Simulation summary

ordered AlAs0.5Sb0.5 (#160) / PBEsol / lattice constant a: 4.188 angstrom / lattice constant c: 20.57 angstrom / volumetric mass density: 3.995 g/cc / average nearest-neighbour interatomic distance: 2.518 angstrom / shortest interatomic distance: 2.466 angstrom
ordered Ge1.5Si1.5N4 (#174), substitutional antimony impurity at the silicon site, 1 in every 6 substituted / PBE / lattice constant a: 8.009 angstrom / lattice constant c: 3.088 angstrom / mean dopant-site bond length (CN = 4): 2.055 angstrom / relative change in volume per atom: 4.642 %
Au1 In1 Sb2 (#156) / r²SCAN / lattice constant a: 4.336 angstrom / lattice constant c: 7.786 angstrom
CdI2-type PtSe2 / PBE+D3(BJ) / lattice constant a: 3.772 angstrom / lattice constant c: 4.822 angstrom / volumetric mass density: 9.869 g/cc / average nearest-neighbour interatomic distance: 2.526 angstrom / average layer-to-layer distance: 4.822 angstrom [measured: a = 3.724, c = 5.062 Å (trigonal, C6), density 9.53 g/cm³]
In3Ga4As3Sb4 (Cm) / PBE / lattice constant a: 7.599 angstrom / b-axis lattice constant: 4.387 angstrom / lattice constant c: 25.24 angstrom
zircon-type HfSiO4 / PBEsol / lattice constant a: 6.600 angstrom / lattice constant c: 5.981 angstrom / volumetric mass density: 6.897 g/cc / average nearest-neighbour interatomic distance: 1.719 angstrom / Hf–neighbour distance averaged over the 8 closest atoms: 2.186 angstrom [measured: a = 6.58, c = 5.98 Å (hafnon, zircon type, X-ray diffraction), density 6.97 g/cm³ (hafnon, calculated from X-ray cell, synthetic)]
Ti3Rh5 (Pbam), Hf substituting for Ti (12-fold site), 16.7% Hf / PBE / lattice constant a: 5.451 angstrom / b-axis lattice constant: 10.58 angstrom / lattice constant c: 4.137 angstrom / mean dopant-site bond length (CN = 12): 2.830 angstrom / relative change in volume per atom: 1.953 %
ferroelectric orthorhombic ZrO2 / PBEsol / lattice constant a: 5.258 angstrom / b-axis lattice constant: 5.054 angstrom / lattice constant c: 5.073 angstrom / volumetric mass density: 6.070 g/cc / average nearest-neighbour interatomic distance: 2.068 angstrom / shortest interatomic distance: 2.037 angstrom [measured: a = 5.26, b = 5.068, c = 5.077 Å (diffraction, on the paper's own axes); ZrO2 (phase not stated): density 6.1 g/cm³ (structural zirconia ceramic)]